First-principles data

When VTaSe4 (space group P-6m2) (-2% biaxial strain in the (0001) plane) is calculated with DFT-r2SCAN, the net magnetic moment is 0.16 μB/atom.

When CrW2Ta2Ti (space group C2/m) is calculated with r²SCAN+rVV10 (remark: doubtful: it includes the strain energy of another functional's geometry), the formation energy is -0.02 eV/atom.

We ran r²SCAN+D3(BJ) on ordered MoS0.25Se1.75 (space group Pm) (under uniaxial strain of -2% in the [100] direction) and found that its hole mass (harmonic mean over directions) is 0.950 m_e, its energy relative to the unstrained cell is 4.663 meV/atom and its uniaxial stress, positive in tension is -3.750 GPa.

When Al2Ga5InTe8 (space group P3m1) is calculated with r²SCAN+D3(BJ), the mean electron effective mass is 0.36 m_e.

When SnAu3 (space group P-6m2) (at 7.5 gigapascals) is calculated with AM05, the density of states within about 0.2 eV of the Fermi level is 0.308 states/eV per atom and the mean Fermi velocity is 11.39 10⁵ m/s.

We ran MACE-MPA-0 (machine-learned potential) on AlFeBi2O6 (space group R3) and found that its lowest optical phonon at the zone centre (negative if imaginary) is 76.99 cm⁻¹.

When aurous bromide (AuBr) (space group I41/amd) (at 4 gigapascals) is calculated with MACE-MPA-0 (machine-learned potential), the volume is 26.5 Å³/atom. As measured, AuBr (I41/amd) at ambient pressure has a volume of 27.85 Å³/atom (diffraction).

When antimony tritelluride (Sb2Te3) (space group Pnma) is calculated with HSE06@PBE (remark: doubtful), the calculated band gap is 0.66 eV. In the lab, Sb2Te3 (phase not stated) shows a band gap of 0.3 eV (thermal gap, slowly crystallized samples; zero gap also reported).

When a free-standing 2D crystal of Sn3ZrS8 is calculated with DFT (LDA), the electron affinity is 6.19 eV.

We ran DFT-PBEsol on Cd5MgSe3Te3 (space group P3m1) and found that its formation energy is -0.53 eV/atom.

When ordered InP0.25As0.75 (space group Pmm2) is calculated with DFT-r2SCAN (remark: doubtful: it includes the strain energy of another functional's geometry), the formation energy is -0.38 eV/atom.

When gold dioxide (AuO2) (space group Fd-3m) (in the unit cell of CuO2) is calculated with WC (remark: doubtful), the density of states within about 0.4 eV of the Fermi level is 0.937 states/eV per atom.

We ran SevenNet-0+D3(BJ) (machine-learned potential) on Cu2InGaO4 (space group Pmma) and found that its shear modulus (Hill average) is 36.10 GPa, its Young's modulus (Hill average) is 99.92 GPa, its Poisson's ratio (Hill average) is 0.384, its longitudinal speed of sound in a polycrystal is 5.553 km/s, its transverse speed of sound in a polycrystal is 2.412 km/s and its elastic Debye temperature is 348.9 K.

We ran SevenNet-l3i5+D3(BJ) (machine-learned potential) on SrCaTi2O6 (space group P4/mmm) and found that its formation energy is -3.20 eV/atom.

We ran DFT-PBE on TiFeCoPt (space group P4mm) (+3% uniaxial strain along [110]) and found that its mean transverse strain is -0.651 %.

When HgZn3S4 (space group Pm) (+3% biaxial strain in the (010) plane) is calculated with DFT-PBEsol, the volume is 21.3 Å³/atom.

We ran PET-OMat-S (machine-learned potential) on Sn3CdTe4 (space group Pm-3m) and found that its shear modulus (Hill average) is 21.00 GPa, its Young's modulus (Hill average) is 53.55 GPa, its elastic constant C11 is 94.60 GPa, its elastic constant C12 is 12.17 GPa, its elastic constant C44 is 12.89 GPa and its highest zone-centre vibration of the computed cell is 120.2 cm⁻¹.

We ran HSE03 on cubic dimagnesium silicide and found that its calculated band gap is 0.45 eV. Experiment gives it a band gap of 0.77 eV (extrapolated to 0 K).

We ran PET-MAD-S 1.6+D3(BJ) (machine-learned potential) on zinc telluride (ZnTe) (space group P63mc) (under biaxial strain of -1% in the (0001) plane) and found that its energy relative to the unstrained cell is 1.939 meV/atom and its mean in-plane stress, positive in tension is -1.101 GPa.

When VZr11O24 (space group Pmm2) (under biaxial strain of +3% in the (001) plane, other dimensions fixed) is calculated with HSEsol, the net magnetic moment is 0.03 μB/atom.

We ran PBE0 on HgKNaTe2 (space group P-4m2) and found that its calculated smallest direct gap is 1.160 eV.

When Ru3LaSi2 (space group P6/mmm) is calculated with PET-MAD-S 1.6 (machine-learned potential), the volume is 16.7 Å³/atom. When Ru3LaSi2 (P63/m) is measured, the volume is 16.55 Å³/atom (diffraction).

When ordered Sc0.6In0.4N (space group R-3m) (under biaxial strain of -1.6% in the (0001) plane) is calculated with DFT-PBEsol, the lattice constant a is 3.170 Å, the lattice constant c is 39.51 Å, the density is 6.295 g/cm³, the mean distance to the nearest neighbour is 2.244 Å, the shortest distance from In to its first shell of neighbours is 2.289 Å and the longest distance from In to its first shell of neighbours is 2.291 Å.

We ran MACE-MPA-0 (machine-learned potential) on SnCu2Ag (space group Pmm2) (remark: without LO-TO splitting) and found that its highest zone-center phonon frequency is 171 cm-1.